First-principles data

According to vdW-DF-C09, cubic AlTe (space group Fm3̄m) (under uniaxial strain of -0.75% in the [001] direction) has a mean density of states in a window of roughly ±0.2 eV centred on E_F of 0.449 states/eV per atom, an average Fermi velocity of 9.635 10⁵ m/s, a strain energy of 0.520 meV atom⁻¹ and a σ_uniaxial (tensile > 0) of -0.873 GPa. According to hybrid DFT (HSE06), BaTiSe3 (space group P4mm) has a calculated E_gap of 0.0 eV. Experiment gives BaTiSe3 (P31c) a band gap of 0.2 eV (lowest absorption edge in polarised infrared transmission). At the DFT (r2SCAN) level, tetragonal CrMoNi₈ (space group P4/m) shows a lowest q = 0 optical phonon frequency ν_opt (minus sign if imaginary) of 158.2 cm⁻¹. At the DFT (LDA) level, tetragonal CaRhSi₃ (space group I4mm) shows an atomic volume of 17 Å^3/atom.